ScVSi2S2 (P4mm) | GGA-PBEsol | cell parameter a: 3.415 Å | lattice parameter c: 7.664 Å
ordered P2S1.5Se1.5 (Cm) | PBE+D3(BJ) | cell parameter a: 12.80 Å | unit-cell parameter b: 3.479 Å | lattice parameter c: 8.919 Å
YAuPb (F-43m) | GGA-PBEsol | cell parameter a: 6.731 Å | ρ_calc: 10.74 g/cm^3 | mean NN distance: 2.915 Å | minimum interatomic distance: 2.915 Å [experiment: a = 6.729 Å (MgAgAs type, X-ray powder diffraction)]
zinc germanium nitride (ZnGeN2) (R3m) | GGA-PBE | cell parameter a: 3.224 Å | lattice parameter c: 15.97 Å | ρ_calc: 5.754 g/cm^3 | mean NN distance: 1.898 Å | minimum interatomic distance: 1.807 Å
strontium nitride chloride (Sr2NCl) (R-3m), point defect C(N), 1-in-7 replacement | GGA-PBE | cell parameter a: 3.945 Å | lattice parameter c: 21.29 Å | mean dopant–neighbour distance over the 6 closest atoms: 2.714 Å | volume change per atom: 1.490 %
Li3Pb (Fm-3m) | GGA-PBEsol | cell parameter a: 6.605 Å [experiment: a = 6.687 Å (295 K, X-ray diffraction)]
Al6P4AsSb (Cm), point defect Si(P) (site 2 of 4), 1-in-12 replacement | GGA-PBEsol | cell parameter a: 14.86 Å | unit-cell parameter b: 3.927 Å | lattice parameter c: 9.522 Å | mean dopant–neighbour distance over the 4 closest atoms: 2.409 Å | volume change per atom: 0.450 %
oP10-iron tetraboride | GGA-PBEsol | cell parameter a: 4.465 Å | unit-cell parameter b: 5.261 Å | lattice parameter c: 2.991 Å | ρ_calc: 4.684 g/cm^3 | mean NN distance: 1.757 Å | minimum interatomic distance: 1.699 Å [experiment: a = 4.579, b = 5.298, c = 2.999 Å (orthorhombic Pnnm, single crystal X-ray diffraction, on the paper's own axes)]
SnSi5 (P2/m), point defect In(Sn), 1-in-4 replacement | GGA-PBE | cell parameter a: 5.697 Å | unit-cell parameter b: 3.944 Å | lattice parameter c: 12.03 Å | mean dopant–neighbour distance over the 4 closest atoms: 2.616 Å | volume change per atom: -0.275 %
GeSi2 (P-3m1), point defect As(Ge), 1-in-8 replacement | GGA-PBEsol | cell parameter a: 3.905 Å | lattice parameter c: 9.507 Å | mean dopant–neighbour distance over the 4 closest atoms: 2.459 Å | volume change per atom: -0.331 %
TiPtSi (Pnma) | GGA-PBEsol | cell parameter a: 6.302 Å | unit-cell parameter b: 3.779 Å | lattice parameter c: 7.325 Å | ρ_calc: 10.32 g/cm^3 | mean NN distance: 2.462 Å | minimum interatomic distance: 2.382 Å [experiment: a = 6.336, b = 3.802, c = 7.337 Å (powder XRD, on the paper's own axes)]
Bi3AlO6 (R3), point defect Pb(Bi) (site 3 of 3), 1-in-9 replacement | GGA-PBE | cell parameter a: 5.799 Å | lattice parameter c: 15.10 Å | mean dopant–neighbour distance over the 6 closest atoms: 2.658 Å | volume change per atom: 0.242 %
RbLiS (P4/nmm) | GGA-PBEsol | cell parameter a: 4.375 Å | lattice parameter c: 7.195 Å | ρ_calc: 3.002 g/cm^3 | mean NN distance: 2.785 Å | minimum interatomic distance: 2.535 Å [experiment: a = 4.429, c = 7.236 Å (anti-PbFCl)]
ordered Sn0.5Ge0.5 (P3m1), point defect Mn(Sn), 1-in-18 replacement | r²SCAN | cell parameter a: 4.296 Å | lattice parameter c: 7.107 Å | mean dopant–neighbour distance over the 4 closest atoms: 2.510 Å | volume change per atom: -1.600 %
arsenic (As) (Cmce) | PBE+D3(BJ) | cell parameter a: 3.744 Å | unit-cell parameter b: 10.84 Å | lattice parameter c: 4.266 Å | ρ_calc: 5.747 g/cm^3 | mean NN distance: 2.493 Å | average layer-to-layer distance: 5.421 Å [experiment: a = 3.64, b = 11.09, c = 4.46 Å (orthorhombic black-phosphorus type, X-ray diffraction, on the paper's own axes), density 5.577 g/cm³ (arsenolamprite, calculated from X-ray cell)]
HfZrTiN3 (P3m1), point defect C(N) (next to 3 Hf and 3 Ti), 1-in-12 replacement | GGA-PBEsol | cell parameter a: 3.146 Å | lattice parameter c: 7.644 Å | mean dopant–neighbour distance over the 6 closest atoms: 2.185 Å | volume change per atom: 0.613 %
Li3Al2 (R-3m), point defect Pb(Al), 1-in-14 replacement | GGA-PBE | cell parameter a: 4.480 Å | lattice parameter c: 14.19 Å | mean dopant–neighbour distance over the 14 closest atoms: 3.024 Å | volume change per atom: 2.057 %
SnSi5Ge6 (P-4m2), point defect Al(Si) (site 3 of 3), doped with 20% aluminum | GGA-PBE | cell parameter a: 4.001 Å | lattice parameter c: 17.62 Å | mean dopant–neighbour distance over the 4 closest atoms: 2.523 Å | volume change per atom: 1.808 %
Co2NiAl (I4/mmm), point defect Cd(Al), doped with 20% cadmium | GGA-PBE | cell parameter a: 3.556 Å | lattice parameter c: 7.455 Å | mean dopant–neighbour distance over the 12 closest atoms: 2.618 Å | volume change per atom: 3.129 %
Sr2Ni2SiGe (Pmm2), point defect Fe(Ni) (next to 2 Ge and 1 Si), doped with 25% iron | GGA-PBEsol | cell parameter a: 4.003 Å | unit-cell parameter b: 4.636 Å | lattice parameter c: 6.935 Å | mean dopant–neighbour distance over the 3 closest atoms: 2.324 Å | volume change per atom: 0.684 %
Ba3HfTi2O9 (Cmm2) | GGA-PBEsol | cell parameter a: 5.674 Å | unit-cell parameter b: 17.02 Å | lattice parameter c: 4.125 Å
HgCd2S2Se (P3m1) | GGA-PBE | cell parameter a: 4.273 Å | lattice parameter c: 10.49 Å
TiNbO4 (I-4m2) | r²SCAN | cell parameter a: 3.905 Å | lattice parameter c: 9.758 Å | ρ_calc: 4.569 g/cm^3 | mean NN distance: 1.997 Å | minimum interatomic distance: 1.995 Å
iron chromite (FeCr2O4) (Fd-3m) | GGA-PBE | cell parameter a: 8.396 Å [experiment: a = 8.37 Å (H1_1 (spinel type), diffraction)]